SrLi4CTe (R3m, rhombohedral); GGA-PBE; volumetric mass density: 3.334 g/cm^3; average nearest-neighbor distance: 2.442 Å; cell length a: 4.255 Å; unit-cell edge length c: 24.30 Å; average distance from the Li site to the atoms in its nearest-neighbour shell: 2.800 Å
Ga2Al2As3Bi (Pm, monoclinic), (001) biaxial strain, ε = +1.5%; GGA-PBE; distance from gallium to the furthest atom in its first coordination sphere: 2.710 Å; lattice strain perpendicular to the (001) planes: -0.706 %
AgCu2Al (P3m1, trigonal); EAM (force field); lowest zone-centre optic mode frequency (negative when imaginary): 23.15 cm⁻¹
GeSc2Se2Te2 (R-3m, rhombohedral), 4 GPa; LDA; mean density of states in a window of roughly ±0.2 eV centred on E_F: 0.872 states/eV per atom
InGaO3 (Cm, monoclinic); HSEsol; computed band gap E_g: 2.51 eV; vs experimental value: InGaO3 (β-Ga2O3 type, C2/m): band gap = 3.3 eV (approximate)
ordered Mg0.25Cd0.75S0.375Se0.625 (Cm, monoclinic), (001) biaxial strain, ε = -1%; r²SCAN; effective mass of electrons: 0.15 m_e
2H-tungsten diselenide, 0.5 GPa; LDA; volume: 19.4 Å^3/atom; vs experimental value: WSe2 (P63/mmc) at ambient pressure: volume = 20.15 Å³/atom (diffraction)
Ga2Ir (P4/mmm); LDA; mean density of states in a window of roughly ±0.2 eV centred on E_F: 0.432 states/eV per atom
MoSnS2Te2 (P-6m2), at 3 GPa; rev-vdW-DF2; volume: 22.2 Å^3/atom
monoclinic nickel diphosphide (C2/c, monoclinic), (100) biaxial strain, ε = +1.6%; GGA-PBEsol; distance from phosphorus to the furthest atom in its first coordination sphere: 2.251 Å; lattice strain perpendicular to the (100) planes: -1.423 %
LiRuZn2 (Fm-3m, cubic); RPBE; mean density of states in a window of roughly ±0.2 eV centred on E_F: 0.436 states/eV per atom; average v_F: 5.329 10⁵ m/s
PbFCl-type zirconium oxysulfide, [110] axis strained uniaxially by +1%; GGA-PBEsol (remark: doubtful); relative permittivity ε_r (electronic contribution, averaged over directions): 10.49; long-wavelength refractive index n_∞ averaged over polarisation directions: 3.239
LuTaO4 (P21/c); GGA-PBEsol (remark: doubtful); direction-averaged hole mass m_h (harmonic mean): 2.518 m_e
AlGaPSb (Pm), on the lattice of AlGaPAs; GGA-PBE; computed direct gap E_g,dir: 0.342 eV
TiO2(B) (C2/m); GGA-PBE; bulk modulus: 179 GPa; vs experimental value: TiO2 (rutile, P42/mnm): bulk modulus = 222 GPa (isothermal, K' fixed at 4, high-pressure compression)
Si5CGe4 (R3m, rhombohedral), [0001] axis strained uniaxially by +2%; GGA-PBEsol; volume: 19.2 Å^3/atom
LaScO3 (C2/m), at 9 GPa; GGA-PBE (remark: doubtful); effective mass of electrons: 1.44 m_e
layered lithium niobite; GGA-PBE (remark: without LO-TO splitting); highest phonon wavenumber at q = 0 (without LO–TO splitting): 686 cm⁻¹
TiNb3Rh6Al2 (P-3m1, trigonal); LAK; mean density of states in a window of roughly ±0.4 eV centred on E_F: 0.746 states/eV per atom
ordered HfS1.5Se0.5 (Cm, monoclinic), using the Mo2S3Se cell parameters; PBE+D3(BJ); average nearest-neighbor distance: 2.462 Å; ⟨d_NN⟩ (Hf site, 6-fold coordination): 2.513 Å
molybdenum(VI) oxide, free-standing 2D crystal; GGA-PBE; ionisation energy: 8.49 eV
Mg2CdO3 (Immm, orthorhombic), (001) biaxial strain, ε = -3%; GGA-PBEsol (remark: doubtful); direction-averaged hole mass m_h (harmonic mean): 1.259 m_e
In5Al2PAs6 (Imm2, orthorhombic), (001) biaxial strain, ε = -1.5%; HSEsol; computed direct gap E_g,dir: 1.039 eV
Si2SbAsTe5 (P3m1, trigonal), P3m1 ordering, 30% unlike pairs; MACE-MPA-0 (machine-learned potential) (remark: doubtful: it includes the strain energy of another functional's geometry); relative energy taking the P3m1 atomic ordering with 20% unlike-species pairs as zero: -5.513 meV atom⁻¹